DFT results

Sn$_3$Si$_5$GeC$_3$ (Cm), -1.5% biaxial strain parallel to (001)
functional: DFT (PBEsol)
energy relative to the unstrained cell: 6.255 meV/atom
mean in-plane stress, positive in tension: -3.688 GPa

Ru$_4$CN$_2$O (P2/m)
functional: DFT (r2SCAN)
volume: 10.1 Å³ per atom

PtCoSi (P4/nmm)
functional: optB86b-vdW
volume: 12.7 Å³ per atom

LaZnAs (P3m1)
functional: SevenNet-0 (machine-learned potential)
volume: 22.8 Å³ per atom

Ta$_4$CN (P$\bar{3}$m1)
functional: DFT (PBEsol)
resistivity at 300 K: 16.5 μΩ cm

La$_3$Mg$_2$Ga (P$\bar{3}$m1), same cell size and shape as La$_3$In$_2$Ga
functional: PET-MAD-S 1.6 (machine-learned potential)
remark: without LO-TO splitting
highest zone-center phonon frequency: 207 cm⁻¹

AgAlS$_2$ (silver aluminum sulfide) (R$\bar{3}$m), +2% biaxial strain parallel to (0001)
functional: DFT (r2SCAN)
energy relative to the unstrained cell: 6.766 meV/atom
mean in-plane stress, positive in tension: 2.730 GPa

Sc$_2$Ga (I4/mmm)
functional: DFT-LDA
formation energy: -0.46 eV per atom

HfSnS$_4$ (C2/c)
functional: r2SCAN+rVV10
remark: without LO-TO splitting
highest zone-center phonon frequency: 334 cm⁻¹

BaTiF6 (R-3m)
functional: DFT (PBEsol)
formation energy: -3.69 eV per atom

CaNiAuSi2 (I-4m2)
functional: DFT (r2SCAN)
lowest optical phonon at the zone centre (negative if imaginary): 92.16 cm⁻¹

In$_4$BNP$_4$ (R3m), same cell size and shape as Ga$_4$BNP$_4$
functional: hybrid DFT (HSE06)
remark: doubtful
computed band gap: 0.22 eV

BaOCl (C2/m)
functional: r2SCAN+D3(BJ)
remark: without LO-TO splitting
highest zone-center phonon frequency: 831 cm⁻¹

ScCu$_4$In (F$\bar{4}$3m)
functional: hybrid DFT (HSE06)
remark: without LO-TO splitting
highest zone-center phonon frequency: 293 cm⁻¹

VCrIr3Mn3 (P-6m2)
functional: DFT (PBEsol)
formation energy: -0.20 eV per atom

Ba$_2$Cu$_3$AgO$_4$ (C2/m), pressure: 3 GPa
functional: hybrid DFT (HSE06)
remark: without LO-TO splitting
highest zone-center phonon frequency: 631 cm⁻¹

YLuH$_4$S$_4$Cl$_2$ (Pm)
functional: DFT-LDA
remark: doubtful: it includes the strain energy of another functional's geometry
energy of mixing from LuH2S2Cl and YH2S2Cl in the P21/m structure: 0.827 meV/atom

ScTeSe (Cm)
functional: DFT (r2SCAN)
density of states within about 0.2 eV of the Fermi level: 0.311 states/eV per atom

Mg$_3$P$_2$ (magnesium phosphide) (P$\bar{3}$m1)
functional: DFT (PBEsol)
volume: 19.2 Å³ per atom
observed: Mg3P2 (Pn-3m): volume 20.75 Å³/atom (diffraction)

Nb$_2$Cr$_3$Mo (R$\bar{3}$m), (0001) biaxial strain, ε$_∥$ = +1%, ε$_⊥$ = 0
functional: DFT (r2SCAN)
mean distance to the nearest neighbour: 2.648 Å
shortest distance from Nb to its first shell of neighbours: 2.930 Å
longest distance from Nb to its first shell of neighbours: 3.088 Å

LiBC$_4$As$_4$ (P$\bar{4}$3m)
functional: DFT (PBEsol)
lowest optical phonon at the zone centre (negative if imaginary): -26.64 cm⁻¹
mean electronic relative permittivity: 3.520
long-wavelength refractive index (mean over directions): 1.876
birefringence (extraordinary less ordinary index): 0.000

litharge (lead(II) oxide), +1.6% [100] uniaxial strain, lateral dimensions fixed
functional: rVV10
lowest optical phonon at the zone centre (negative if imaginary): 80.06 cm⁻¹

ZnHg$_2$SSe$_2$ (Cmc2$_1$)
functional: DFT (r2SCAN)
formation energy: -0.46 eV per atom

Y$_2$PtAg (Fm$\bar{3}$m)
functional: DFT (PBEsol)
volume: 21.6 Å³ per atom